First-principles data

DFT (r2SCAN) run on low clinoenstatite magnesium metasilicate finished: ion-clamped dielectric constant = 2.74, frequency of the lowest-lying optical mode = 123 cm^-1, maximum zone-center phonon frequency with LO-TO splitting = 1156 cm^-1, Pekar factor 1/ε_∞ − 1/ε_0 = 0.220; vs measured: MgSiO3 (Pbca): electronic permittivity = 2.76 (along a, 60 K, polarised infrared reflectance)
r2SCANh run on La3GaO6 (lanthanum gallium oxide) in Cmc21, orthorhombic finished: ion-clamped dielectric constant = 3.84, lowest optical phonon frequency ω_opt(Γ) = 66 cm^-1, maximum zone-center phonon frequency with LO-TO splitting = 655 cm^-1